{"compound": "RhAg", "space_group": "Cmmm", "method": "PBEsol", "formation enthalpy [eV atom⁻¹]": 0.3}
{"compound": "AgTlSe2", "space_group": "I41/amd, #141", "method": "PBEsol", "formation enthalpy [eV atom⁻¹]": -0.1}
{"compound": "IrBC", "space_group": "P63mc, #186", "method": "PET-OMat-S (machine-learned potential)", "formation enthalpy [eV atom⁻¹]": 0.3}
{"compound": "Cd2Zn3Se5", "space_group": "R3m, #160", "method": "LDA", "formation enthalpy [eV atom⁻¹]": -0.6}
{"compound": "In2Sb2SeTe5", "system": "sheet", "method": "PBEsol", "formation enthalpy [eV atom⁻¹]": -0.2}
{"compound": "WNb2Mo3Co7", "space_group": "R3m, #160", "method": "PBEsol", "formation enthalpy [eV atom⁻¹]": -0.1}
{"compound": "Ho3Fe6Al2", "space_group": "Im-3m, #229", "method": "PBE", "formation enthalpy [eV atom⁻¹]": -0.2}
{"compound": "6H-GeC", "space_group": "P63mc", "system": "started as P63mc (form 2)", "method": "TPSS", "remark": "doubtful: it includes the strain energy of another functional's geometry", "formation enthalpy [eV atom⁻¹]": 0.4}
{"compound": "HfSi2GeO8", "space_group": "P2/m, #10", "method": "MACE-MPA-0+D3(BJ) (machine-learned potential)", "formation enthalpy [eV atom⁻¹]": -2.8}
{"compound": "CuPt-ordered Ga2PAs", "space_group": "R3m, #160", "method": "PBEsol", "formation enthalpy [eV atom⁻¹]": -0.3}
{"compound": "KScZr2O6", "space_group": "Pmm2, #25", "method": "PBE", "formation enthalpy [eV atom⁻¹]": -3.0}
{"compound": "PbCaZr2O6", "space_group": "I-42m", "method": "LDA", "formation enthalpy [eV atom⁻¹]": -3.3}
{"compound": "K4V2O5", "space_group": "C2/c, #15", "method": "PBE+U", "formation enthalpy [eV atom⁻¹]": -2.0}
{"compound": "PbTiO2Te", "space_group": "Pmm2, #25", "method": "PBE", "remark": "doubtful: it includes the strain energy of another functional's geometry", "formation enthalpy [eV atom⁻¹]": -1.5}
{"compound": "HfZrC2", "space_group": "Fd-3m", "method": "PBEsol", "formation enthalpy [eV atom⁻¹]": -1.0}
{"compound": "N-phase NaNbO3", "experimental value": "NaNbO3 (orthorhombic perovskite, Pbcm): formation enthalpy = -1299 kJ/mol, or -2.692 eV/atom (powder, 298 K, oxide melt solution calorimetry with thermochemical cycle)", "method": "WC", "remark": "doubtful: it includes the strain energy of another functional's geometry", "formation enthalpy [eV atom⁻¹]": -2.6}
{"compound": "Li2KInF6", "space_group": "Fm-3m, #225", "method": "LDA", "remark": "doubtful: it includes the strain energy of another functional's geometry", "formation enthalpy [eV atom⁻¹]": -2.7}
{"compound": "In3Al3N4P2", "space_group": "P3m1, #156", "method": "PET-OMAD-S (machine-learned potential)", "formation enthalpy [eV atom⁻¹]": -0.4}
{"compound": "VPtSi", "space_group": "P-62m", "method": "PET-OMat-S (machine-learned potential)", "remark": "not the ground state", "formation enthalpy [eV atom⁻¹]": -0.6}
{"compound": "Zn2SSe", "space_group": "R3m, #160", "method": "PBE", "formation enthalpy [eV atom⁻¹]": -0.7}
{"compound": "Ge2HfZrO6", "space_group": "P4mm, #99", "method": "SevenNet-0 (machine-learned potential)", "formation enthalpy [eV atom⁻¹]": -2.3}
{"compound": "ScSbTe3", "space_group": "C2/m", "method": "PBE+D3(BJ)", "formation enthalpy [eV atom⁻¹]": -0.6}
{"compound": "CdSn2ZnO4", "space_group": "Pmm2, #25", "method": "MACE-MPA-0 (machine-learned potential)", "remark": "doubtful: it relaxed to a cell whose proportions differ from the given one's by over 8%", "formation enthalpy [eV atom⁻¹]": -1.2}
{"compound": "PbAl2ZrO6", "space_group": "Imm2, #44", "method": "MACE-MPA-0+D3(BJ) (machine-learned potential)", "formation enthalpy [eV atom⁻¹]": -2.8}